Within GGA-PBEsol, CdCu₂SiSe₄ (I4̄, #82) (+1.5% axial strain in the [001] direction) is found to have an electron band mass of 0.06 m₀. Within GGA-PBEsol, SnCuPd₂ (P3m1, #156) (at a pressure of 8 GPa) is found to have a density of states N(E) averaged over approximately E_F ± 0.4 eV of 0.495 states/eV per atom. CoPd2Ni3 (Amm2) was studied in GGA-PBE, where its magnetization M equals 0.75 μB/atom. PtTiSi (Pnma, #62) was studied in r2SCAN meta-GGA, where its formation energy from the elements equals -1.07 eV per atom. HfMo2N3 (P-6m2) (+2.4% biaxial strain in the (0001) plane) was studied in SCAN, where its calculated bandgap equals 0.00 eV. SnCdLi₂S₄ (Pmn2₁, #31) (+3.6% isotropic strain within the (001) plane) was studied in rev-vdW-DF2, where its electron band mass equals 0.25 m₀. epsilon-Ti₂N was studied in SCAN, where its formation energy from the elements equals -1.51 eV per atom. Measurements on it find a formation enthalpy of -397.4 kJ/mol, or -1.373 eV/atom (handbook value quoted as experimental). YGa₅N₆ (Cm, #8) was studied in vdW-DF-C09, where its harmonic mean of the directional hole effective masses equals 1.408 m₀. BiHfSrKO₆ (P4₂/mmc, #131) was studied in GGA-PBEsol (remark: doubtful), where its harmonic mean of the directional hole effective masses equals 1.349 m₀. Within DFT-LDA, L10 PtNi is found to have a magnetization M of 0.46 μB/atom. Experimentally, PtNi (disordered, Fm-3m) has a saturation moment per atom of 0.25 μB (disordered, vibrating sample magnetometer). Within GGA-PBEsol, PdCoFe₂B₂ (Cm, #8) is found to have a V/N of 9.5 Å^3/atom. AuAgCd2 (Pmm2) was studied in MACE-MPA-0 (machine-learned potential), where its lowest zone-centre optic mode frequency (negative when imaginary) equals 45.47 1/cm. LaH₃ (Fm3̄m, #225) (uniaxially strained by +1% along [110], zero transverse strain) was studied in revPBE, where its strain-induced change in total energy equals 0.535 meV/atom and its uniaxial stress σ (positive in tension) equals 1.533 GPa. NiLa₂S₄ (I4/mmm, #139) was studied in GGA-PBE, where its a-axis length equals 4.697 angstrom, its lattice parameter c equals 14.73 angstrom, its mass per unit volume equals 4.751 g/cm^3, its nearest-neighbor distance averaged over all atoms equals 2.625 angstrom, its shortest center-to-vertex distance in the Ni coordination polyhedron equals 2.349 angstrom and its largest Ni–ligand distance in the first coordination shell equals 2.349 angstrom. Within CHGNet 0.3.0 (machine-learned potential), InAl₂N₃ (P3̄m1, #164) is found to have a V/N of 10.1 Å^3/atom. Within GGA-PBEsol, Ti3NbCo8 (R3m) (+1.5% biaxial strain in the (11-20) plane) is found to have a V/N of 12.1 Å^3/atom. Within HSE06 hybrid DFT, a freestanding sheet of Bi₂SnTe₄ is found to have an ionization energy of 5.45 eV. WNbCN (Pmm2, #25) ([001], [010] shear strain component = +1.5%) was studied in GGA-PBE, where its calculated bandgap equals 0.00 eV. Within GGA-PBEsol, InSc₂Y₃N₆ (Cm, #8) is found to have a V/N of 13.0 Å^3/atom. 8H-SiC (P63mc) was studied in GGA-PBEsol, where its formation energy from the elements equals -0.27 eV per atom. As measured, SiC (phase not stated) has a formation enthalpy of -65.3 kJ/mol (298 K, marked uncertain). Within GGA-PBE, Ti₂N₂O (Cmc2₁, #36) (-2% axial strain in the [001] direction) is found to have an a-axis length of 10.14 angstrom, a unit cell dimension b of 6.096 angstrom, a lattice parameter c of 5.354 angstrom, a mass per unit volume of 2.805 g/cm^3, a nearest-neighbor distance averaged over all atoms of 1.857 angstrom and a shortest center-to-vertex distance in the N coordination polyhedron of 1.905 angstrom. Within GGA-PBEsol, AlTi₃C₂ MAX phase (-1.5% isotropic strain within the (0001) plane) is found to have a V/N of 12.2 Å^3/atom. Within GGA-PBE, Ge₃Si₇ (Cm, #8) (uniaxially strained by +2.4% along [100], zero transverse strain) is found to have a harmonic mean of the directional hole effective masses of 0.169 m₀, a strain-induced change in total energy of 6.115 meV/atom and a uniaxial stress σ (positive in tension) of 3.772 GPa. Within GGA-PBE, VTaC₂ (P6̄m2, #187) (+2% axial strain in the [0001] direction) is found to have a density of states N(E) averaged over approximately E_F ± 0.2 eV of 0.502 states/eV per atom, a strain-induced change in total energy of 4.226 meV/atom and a uniaxial stress σ (positive in tension) of 7.107 GPa.